NaLi2Lu3Rh3Sb3 (Imm2) | AM05 (remark: doubtful: it includes the strain energy of another functional's geometry) | formation enthalpy: -0.71 eV atom⁻¹
Cd2ZnWO6 (P21/c, monoclinic), substitutional antimony impurity at the zinc site, 1 out of 4 | WC | calculated widest band gap in the vicinity of the Fermi level: 0.590 eV | calculated HOMO-LUMO gap: 0.000 eV
Ca2Mn3ReO16 (Cm, monoclinic) | rVV10 | formation enthalpy: -1.88 eV atom⁻¹
InGa3Al4As8 (Pm, monoclinic), neutral arsenic-on-gallium antisite (site 1 of 3), cell size N_atoms = 32 | r2SCAN+SOC | calculated HOMO-LUMO gap: 0.000 eV
In3P2Sb (Cmc21, orthorhombic) | PET-OMAD-S (machine-learned potential) | formation enthalpy: -0.13 eV atom⁻¹
NdNi2P2 (I4/mmm), (100) surface, 3.9 Å film | PBEsol+U+SOC | electron work function: 3.67 eV
Mg7In2 (P-31m, trigonal), (0001) surface plane, slab thickness = 7.8 Å | r²SCAN | mean nearest-neighbour distance: 3.182 Å | extent of the slab's atomic coordinates along the surface normal: 5.216 Å | shortest interatomic distance d_min: 3.178 Å
triple perovskite barium cobalt tantalate | r²SCAN | a-axis lattice constant: 5.771 Å | lattice constant c: 7.112 Å; vs experiment: a = 5.775, c = 7.091 Å (hexagonal (trigonal) triple perovskite, 300 K, powder XRD)
Mn2Fe2Co3 (I4/mmm, tetragonal), (001) surface plane, slab thickness = 9.9 Å | PBEsol | electron work function: 3.84 eV
CaPtGa2 (Cmcm, orthorhombic), (001) surface plane, slab thickness = 10.4 Å | BEEF-vdW | calculated E_gap: 0.00 eV
Mg2Cd2Se3Te (R3m, rhombohedral), (11-20) surface plane, slab thickness = 4.3 Å | PBEsol | E_vac − E_CBM: 3.51 eV
Ta3WSTe7 (Cm, monoclinic) | r2SCAN+rVV10 | volume: 25.9 Å^3/atom
Cu2AlFeS4 (I-4, tetragonal) | WC | density of states within about 0.4 eV of the Fermi energy: 0.490 states/eV per atom | spin polarization near E_F: -16.78 % | largest on-site spin moment: 3.176 μ_B
Nb6Mo5Ru (Immm, orthorhombic), (001) surface plane, slab thickness = 6.8 Å | PBEsol | electron work function: 4.74 eV
Hf4SnC2Se (P-6m2, hexagonal), (11-20) surface plane, slab thickness = 6.7 Å | r²SCAN | electron work function: 3.61 eV
Ti4GaGeN2 (P-6m2, hexagonal), substitutional lead impurity at the gallium site, 1 out of 4 | r²SCAN | a-axis lattice constant: 3.024 Å | lattice constant c: 13.19 Å | mean dopant–neighbour distance over the 12 closest atoms: 2.939 Å | ΔV/V (per-atom volumes): 1.931 %